First-principles data

ScBi2SbTe6 [R3m, #160] / PET-OMAD-S+D3(BJ) (machine-learned potential) / enthalpy of formation: -0.42 eV atom⁻¹
Ag / PW91 / density of states within about 0.2 eV of the Fermi energy: 0.274 states/eV per atom / Fermi-surface average of v_F: 13.96 10⁵ m/s / isotropic shear modulus μ (Hill approximation): 27.01 GPa / Young's modulus E in the Hill approximation: 73.83 GPa / elastic stiffness c11: 112.0 GPa / elastic stiffness c12: 82.73 GPa; vs experiment: shear modulus = 30 GPa (polycrystal, annealed, commercial purity), Young's modulus = 82.7 GPa (fcc), C11 = 124 GPa (A1, single crystal, 298 K, adiabatic), C12 = 93.67 GPa (300 K, adiabatic)
intermetallic Co2NiIn [I4/mmm, #139], biaxially strained by -1.2% in the (001) plane / rVV10 / density of states within about 0.2 eV of the Fermi energy: 1.331 states/eV per atom / Fermi-surface average of v_F: 2.256 10⁵ m/s / spin polarization P close to the Fermi level: -72.95 % / maximum site-projected spin moment: 1.473 μ_B / E_strained − E_unstrained: 2.210 meV atom⁻¹ / average in-plane normal stress (+ tensile, − compressive): -2.256 GPa
intermetallic Fe3MnPtNi [P3m1, #156] / MACE-MPA-0 (machine-learned potential) / elastic stiffness c44: 47.27 GPa / Poisson's ratio (Voigt–Reuss–Hill average): 0.344 / longitudinal acoustic velocity (polycrystalline average): 4.758 km s⁻¹ / aggregate shear-wave velocity V_S: 2.319 km s⁻¹ / Debye temperature from elastic constants: 333.4 K
aluminum niobium oxide AlNbO4 [P-4m2, #115], under an applied pressure of 10 GPa / GGA-PBEsol / mean atomic volume: 9.3 A^3/atom
zirconium scandium indium carbide ZrScInC [P-6m2, #187] / GGA-PBEsol / mean atomic volume: 17.9 A^3/atom
titanium nitride TiN, biaxially strained by +0.75% in the (001) plane / GFN1-xTB (tight binding) / mean atomic volume: 9.3 A^3/atom; vs experiment: unstrained TiN (Fm-3m): volume = 9.49 Å³/atom (diffraction)
Sr6CN2S [P4/mmm, #123] / SevenNet-0 (machine-learned potential) / enthalpy of formation: -0.32 eV atom⁻¹